Simulation summary

CHGNet 0.3.0 (machine-learned potential) run on orthorhombic SrCuO₂, [001] axis strained uniaxially by -1.2% finished: average volume per atom = 14.6 A^3/atom
r²SCAN run on RbGeCl3 (R-3) (remark: doubtful: two programs disagree under PBEsol) finished: average volume per atom = 37.0 A^3/atom; vs experiment: RbGeCl3 (P21/m): volume = 30.86 Å³/atom (diffraction)
EAM (force field) run on W4Mo3 (R-3m), +1.2% biaxial strain in the (0001) plane finished: average volume per atom = 16.1 A^3/atom
HSE run on InAlPAs (P3m1, No. 156), [11̄00] axis strained uniaxially by +1.5% finished: average volume per atom = 24.3 A^3/atom
PET-MAD-S 1.6 (machine-learned potential) run on Pb₄SSe₂Te (R3m, No. 160) finished: average volume per atom = 30.2 A^3/atom
HSE run on Pb₅MgSe₃Te₃ (P3m1, No. 156), (112̄0) biaxial strain, ε = -1.5% finished: average volume per atom = 29.8 A^3/atom
r²SCAN run on Ru₇Al₃ (C2/m, No. 12) finished: average volume per atom = 13.6 A^3/atom
SevenNet-l3i5 (machine-learned potential) run on LaBi₂ (Cmce, No. 64) finished: average volume per atom = 33.8 A^3/atom
r²SCAN+rVV10 run on MoCoGaC (P3̄m1, No. 164) finished: average volume per atom = 11.6 A^3/atom
PET-MAD-S 1.6 (machine-learned potential) run on LiScTe₂ (Imm2, No. 44) finished: average volume per atom = 26.0 A^3/atom
r²SCAN run on Pb₂BiTaO₆ (P4/mmm, No. 123) finished: average volume per atom = 15.3 A^3/atom
r²SCAN run on HfAsO₄F (C2/m, No. 12) finished: average volume per atom = 12.7 A^3/atom
AM05 run on Ru₂NiAl₃ (P4/mmm, No. 123), [001] axis strained uniaxially by +1.6% finished: average volume per atom = 12.8 A^3/atom
GGA-PBEsol run on beta-molybdenum digermanide (I4/mmm, No. 139), [100] axis strained uniaxially by +3% finished: average volume per atom = 15.1 A^3/atom; vs experiment: unstrained MoGe2 (Pnma): volume = 15.65 Å³/atom (diffraction)
GFN1-xTB (tight binding) run on NbRh₇ (Fm3̄m, No. 225) finished: average volume per atom = 14.1 A^3/atom
GFN1-xTB (tight binding) run on Pb₃CdSe₄ (I4/mmm, No. 139), at 6 GPa finished: average volume per atom = 24.1 A^3/atom
r²SCAN run on magnesium telluride (Fm3̄m, No. 225), [001] axis strained uniaxially by -0.5% finished: average volume per atom = 26.2 A^3/atom; vs experiment: unstrained MgTe (P63mc): volume = 33.00 Å³/atom (diffraction)
r²SCAN run on La₄Zn₄SiGe₃ (C2, No. 5) finished: average volume per atom = 22.9 A^3/atom
SevenNet-0 (machine-learned potential) run on CdCr2VO6 (R3) finished: average volume per atom = 11.0 A^3/atom
r²SCAN run on Hf₉Ta₂NbO₃ (P3̄m1, No. 164), [0001] axis strained uniaxially by -0.75% finished: average volume per atom = 17.3 A^3/atom
r²SCAN+rVV10 run on Mg₄Rh₈Al₃Si (Pm3̄m, No. 221) finished: average volume per atom = 13.5 A^3/atom
PET-OMat-S (machine-learned potential) run on BaPdBN (P4/nmm, No. 129) finished: average volume per atom = 16.8 A^3/atom
SOGGA run on NaHg₂GaS₄ (I4̄2m, No. 121) finished: average volume per atom = 23.8 A^3/atom
GGA-PBEsol run on LaYBi₂ (P4/mmm, No. 123) finished: average volume per atom = 32.9 A^3/atom
r²SCAN run on Fe₄PtPd₂Ni₃ (P4mm, No. 99) finished: average volume per atom = 12.6 A^3/atom
GGA-PBEsol run on AlYZn₂ (Fm3̄m, No. 225) finished: average volume per atom = 17.8 A^3/atom
DFT-LDA run on Ti2CGe MAX phase (P63/mmc) finished: average volume per atom = 12.7 A^3/atom
r²SCAN run on Ru₂B₃ (P6₃/mmc, No. 194) finished: average volume per atom = 9.4 A^3/atom; vs experiment: volume = 9.36 Å³/atom (diffraction)
GGA-PBEsol run on NbZr₅N₅ (C2/m, No. 12) finished: average volume per atom = 12.6 A^3/atom
r²SCAN run on InGaSe3 (P63/mmc) finished: average volume per atom = 24.9 A^3/atom
EAM (force field) run on Ta₆Mo (I4/mmm, No. 139), at 6 GPa finished: average volume per atom = 17.1 A^3/atom
r²SCAN run on HfSnGe₂O₈ (C2/m, No. 12) finished: average volume per atom = 10.8 A^3/atom